r²SCAN run on C13H13ClN4O (space group P-1) finished: non-SOC r2SCAN band gap = 2.80 eV
r²SCAN run on AgNb2F11 (space group Ibam) finished: non-SOC r2SCAN band gap = 2.75 eV
r²SCAN run on ZrHSeBr (space group R3m) finished: non-SOC r2SCAN band gap = 2.02 eV
r²SCAN run on Sr2LaSbO6 (space group Fm-3m) finished: non-SOC r2SCAN band gap = 4.29 eV
r²SCAN run on LiGeSe2 (space group P-1) finished: non-SOC r2SCAN band gap = 1.55 eV [experimental value: band gap = 2.08 eV (UV-visible-NIR diffuse reflectance)]
r²SCAN run on PbHCl3 (space group P-1) finished: non-SOC r2SCAN band gap = 4.20 eV
r²SCAN run on SrPb2O2Te (space group P21/m) finished: non-SOC r2SCAN band gap = 1.63 eV
r²SCAN run on Bi2Te3 (space group R3m) finished: non-SOC r2SCAN band gap = 0.60 eV [experimental value: Bi2Te3 (trigonal, R-3m): band gap = 0.13 eV]
r²SCAN run on FrBiO3 (space group R-3) finished: non-SOC r2SCAN band gap = 1.50 eV
r²SCAN run on Cu2InGaTe4 (space group I-42m) finished: non-SOC r2SCAN band gap = 0.31 eV [experimental value: Cu2InGaTe4 (alloy, I-42d): band gap = 1.27 eV (film, optical absorption)]
r²SCAN run on C3H5ClCu2N4S (space group C2/c) finished: non-SOC r2SCAN band gap = 2.35 eV
r²SCAN run on MgO (space group Ibam) finished: non-SOC r2SCAN band gap = 3.75 eV [experimental value: MgO (rock-salt, Fm-3m): band gap = 7.8 eV (approximate)]
r²SCAN run on Y3InS6 (space group Cmc21) finished: non-SOC r2SCAN band gap = 2.43 eV
r²SCAN run on PaSbSe4 (space group C2/m) finished: non-SOC r2SCAN band gap = 0.93 eV
r²SCAN run on CaMo2O7 (space group P21) finished: non-SOC r2SCAN band gap = 4.00 eV
r²SCAN run on In(NO3)3 (space group Cc) finished: non-SOC r2SCAN band gap = 3.82 eV